Simulation summary

We ran GFN1-xTB (tight binding) on boron nitride in P-6m2, hexagonal (+1.5% biaxial strain in the (0001) plane) (remark: doubtful) and found that its mean electron mass is 1.55 electron masses.
When CMoNNb in C2, monoclinic (-1% biaxial strain in the (001) plane) is calculated with PBEsol, the density of states within about 0.2 eV of the Fermi level is 0.169 states/eV per atom, the energy relative to the unstrained cell is 4.963 meV/atom and the mean in-plane stress, positive in tension is -7.606 GPa.
We ran PBEsol on cubic perovskite AlBiO3 in Pm-3m, cubic (at 6 GPa) and found that its calculated band gap is 1.6 eV.
When FeB in Pnma is calculated with PBEsol, the longest distance from Fe to its first shell of neighbours is 2.128 Å.
When N4NbTi2V in R3m, rhombohedral is calculated with RPBE (remark: doubtful: it includes the strain energy of another functional's geometry), the energy of formation is -1.2 eV per atom.
When Hf2N2Te in P-3m1, trigonal is calculated with SevenNet-0 (machine-learned potential), the elastic constant C44 is 56.25 GPa, the Poisson's ratio (Hill average) is 0.345, the longitudinal speed of sound in a polycrystal is 4.530 km/s, the transverse speed of sound in a polycrystal is 2.202 km/s and the elastic Debye temperature is 290.1 K.
When PbSe2Sn in R-3m, rhombohedral (+3.6% uniaxial strain along [11-20]) is calculated with PET-OMat-S (machine-learned potential), the energy relative to the unstrained cell is 4.704 meV/atom and the uniaxial stress, positive in tension is 1.491 GPa.
When As2BIn4N3 in R3m, rhombohedral is calculated with PBE, the density is 5.805 g/cm³, the mean distance to the nearest neighbour is 2.139 Å, the lattice constant a is 3.748 Å, the lattice constant c is 46.70 Å and the mean distance from the B site to its first shell of neighbours is 1.420 Å.
We ran CHGNet 0.3.0 (machine-learned potential) on cubic sodium wolframate (-1.5% uniaxial strain along [111]) and found that its volume is 14 Å³ per atom. As measured, unstrained Na2WO4 (Fd-3m) has a volume of 13.59 Å³/atom (298 K, diffraction).
We ran RPBE on MgZnSiGeO6 in R3 and found that its calculated band gap is 3.5 eV.
When ordered Zr0.5Ti0.5N in P-6m2, hexagonal (-1.5% biaxial strain in the (0001) plane) is calculated with LDA (remark: without LO-TO splitting), the top optical phonon is 706 cm⁻¹.
When ordered Mg0.25Hg0.75O in Pm, monoclinic is calculated with PBEsol, the volume is 16 Å³ per atom.
We ran r2SCAN on hcp metallic silver and found that its density of states within about 0.2 eV of the Fermi level is 0.273 states/eV per atom and its mean Fermi velocity is 13.98 10⁵ m/s.
When Hf2SSe2Te in Cm, monoclinic is calculated with vdW-DF-C09, the volume is 25 Å³ per atom.
When Ge3Sn in P-4m2 is calculated with GFN1-xTB (tight binding), the bulk modulus is 69 GPa.
We ran PET-OMat-S (machine-learned potential) on Al3As4Ga2P in R3m, rhombohedral and found that its volume is 23 Å³ per atom.
When HfTaTiO6 in Imm2 is calculated with MACE-MPA-0 (machine-learned potential) (remark: without LO-TO splitting), the top optical phonon is 648 cm⁻¹.
We ran SevenNet-0 (machine-learned potential) on ordered AlP0.5Sb0.5 in F-43m, cubic and found that its energy relative to the P-4m2 order is 8.347 meV/atom.
When ordered Ge0.5Si2.5N4 in I-4, tetragonal (+1.6% biaxial strain in the (001) plane) is calculated with HSE06@PBE, the calculated band gap is 4.9 eV.
We ran PBE+D3(BJ) on Nb2O3Se in P3m1, trigonal (-1.5% biaxial strain in the (0001) plane) and found that its density of states within about 0.2 eV of the Fermi level is 1.046 states/eV per atom, its energy relative to the unstrained cell is 8.806 meV/atom and its mean in-plane stress, positive in tension is -6.469 GPa.
When ordered Si0.5Ge0.125Sn0.375 in Cmm2, orthorhombic is calculated with PET-OMAD-S (machine-learned potential), the volume is 25 Å³ per atom.
We ran PET-OMat-S (machine-learned potential) on NiSi4TaTi2 in Pm, monoclinic and found that its shear modulus (Hill average) is 68.27 GPa and its Young's modulus (Hill average) is 178.4 GPa.
When Cu3SeTaTe3 in R3m, rhombohedral (-2.4% biaxial strain in the (10-10) plane) is calculated with PBEsol (remark: doubtful), the shortest distance from Cu to its first shell of neighbours is 2.409 Å and the strain normal to the (10-10) plane is 1.518 %.
When Ge4SSe2Te in Pm, monoclinic is calculated with rev-vdW-DF2 (remark: without LO-TO splitting), the top optical phonon is 285 cm⁻¹.